Calculated properties

formula, symmetry, case, functional, remark, result, experimental value
half-Heusler CuMgSb, -, -, PBE+D3, -, D(E) averaged from about 0.2 eV below to about 0.2 eV above E_F 0.140 states/eV per atom, -
Ag6CS, "P-6m2, No. 187", -, PBE, -, ΔE_f 0.7 eV per atom, -
Li2GeTeO6, "R3, No. 146", (0001)-plane biaxial strain: +2%, GW (G0W0@PBE), -, calculated VBM–CBM gap 3.2 eV, "unstrained Li2GeTeO6 (R3): band gap = 4.65 eV (powder, diffuse reflectance)"
In3B5C, Amm2, -, SevenNet-0 (machine-learned potential), doubtful: it relaxed to a cell whose proportions differ from the given one's by over 8%, atomic volume 12 Å³ per atom, -
Pt3CoSiGe3, "Pm, No. 6", -, AM05, -, atomic volume 15 Å³ per atom, -
W2MoReS8, Imm2, -, PBE+D3(BJ), -, calculated VBM–CBM gap 0.0 eV, -
Ti4AlGeC2, P-6m2, -, PBE, -, atomic volume 14 Å³ per atom, -
GeSiC2, "P3m1, No. 156", (11-20)-plane biaxial strain: +3.6%, PBEsol, -, atomic volume 12 Å³ per atom, -